Simulation summary

| formula | symmetry | case | method | remark | result | measured |
|---|---|---|---|---|---|---|
| rhombohedral MnSiO3 (manganese metasilicate) | R-3 | (0001)-plane biaxial strain: -0.8% | HISS | - | lowest zone-center optical phonon frequency (negative if imaginary) 184.4 cm-1 | - |
| orthorhombic TiS3 (titanium trisulfide) | Cmcm | (010)-plane biaxial strain: -1.5% | HSE06+D3(BJ) | - | calculated E_gap 0.8 eV | unstrained TiS3 (P21/m): band gap 1.3 eV |
| orthorhombic MnFe | Pmmn | - | WC | - | density of states N(E) averaged over approximately E_F ± 0.4 eV 1.209 states/eV per atom | - |
| cubic TiCrNiAl | F-43m | +2.4% strain along [001], no Poisson relaxation | DFT (r2SCAN) | - | largest single-site spin moment (m_max) 3.620 μ_B; E_strain 4.482 meV atom⁻¹; σ_uniaxial (tensile > 0) 4.141 GPa | - |
| Na2ThAs2 | P-3m1 | - | LC-ωPBE | - | lowest zone-center optical phonon frequency (negative if imaginary) 105.7 cm-1 | - |
| rhombohedral SrAu2Ga | R-3m | - | HISS | - | mean atomic volume 24 Å³ per atom | - |
| zincblende zinc oxide | - | +2.4% strain along [001], no Poisson relaxation | DFT (PBEsol) | without LO-TO splitting | highest-frequency Γ mode without LO–TO splitting 373 cm-1 | unstrained ZnO (P63mc): highest zone-centre phonon 551.7 cm⁻¹ (single crystal, 10 K, inelastic neutron scattering) |
| tetragonal ordered Zr3ZnAl0.5In1.5 | I4mm | in the unit cell of Ti6Zn2AlIn3 | DFT (LDA) | - | density of states N(E) averaged over approximately E_F ± 0.4 eV 0.607 states/eV per atom | - |
| hexagonal Ca2HgCuP2 | P-6m2 | - | DFT (LDA) | - | ΔE_f -0.7 eV per atom | - |
| rhombohedral CaHgI2 | R-3m | (11-20)-plane biaxial strain: +3% | DFT (PBEsol) | without LO-TO splitting | highest-frequency Γ mode without LO–TO splitting 211 cm-1 | - |
| triclinic BaK2HfSe3S | P1 | - | DFT (PBEsol) | - | Debye temperature from elastic constants 163.4 K | - |
| Ta3In | P4/mmm | +1.2% biaxial strain in the (100) plane | DFT (PBEsol) | - | mean atomic volume 19 Å³ per atom | - |
| tetragonal ordered SrS0.2Se0.8 | I4/mmm | - | DFT (PBEsol) | - | lowest zone-center optical phonon frequency (negative if imaginary) 42.60 cm-1; one-third of the trace of the high-frequency dielectric tensor 5.285; static refractive index n(0) averaged over directions 2.299; optical anisotropy Δn (n_e − n_o) -0.002 | - |
| V3CrRu4 | Im-3m | - | DFT (PBEsol) | - | lowest zone-center optical phonon frequency (negative if imaginary) -85.40 cm-1 | - |
| rhombohedral GeSe (germanium selenide) | R-3m | - | r2SCAN+rVV10 | - | mean atomic volume 24 Å³ per atom | GeSe (Pnma): volume 22.57 Å³/atom (diffraction) |
| NiAs-type BaO | P63/mmc | +1.2% uniaxial strain along [1-100] | DFT (PBEsol) | - | static ε_r 27 | unstrained BaO (rocksalt, Fm-3m): static permittivity 34 |
| trigonal ordered ZrSSe0.5Te0.5 | P3m1 | - | DFT (LDA) | - | ΔE_f -1.4 eV per atom | - |
| orthorhombic SnHfO4 | Pmmm | in the unit cell of SnGeO4 | DFT (r2SCAN) | without LO-TO splitting | highest-frequency Γ mode without LO–TO splitting 966 cm-1 | - |
| Sr2ScBiO6 | R-3 | - | DFT (PBEsol) | - | ΔE_f -2.5 eV per atom | - |
| tetragonal Ba3CdN2O | P4/mmm | - | OFR2 | doubtful | hole eff. mass (directional harmonic avg.) 0.634 m0 | - |
| HfSe | F-43m | - | hybrid DFT (HSE06) | doubtful: it includes the strain energy of another functional's geometry | ΔE_f -0.4 eV per atom | - |
| orthorhombic Li2PtO2 | Immm | - | DFT (PBEsol) | without LO-TO splitting | highest-frequency Γ mode without LO–TO splitting 600 cm-1 | - |
| Ta4Si3GeS4 | I-42m | - | SCAN | - | density of states N(E) averaged over approximately E_F ± 0.4 eV 0.384 states/eV per atom | - |
| cubic BaSrAuAs | F-43m | - | DFT (r2SCAN) | - | ρ 6.931 g/cm^3; ⟨d_NN⟩ 3.381 Å; lattice parameter a 7.808 Å; average nearest-neighbor distance at the 8-coordinate As site 3.381 Å | - |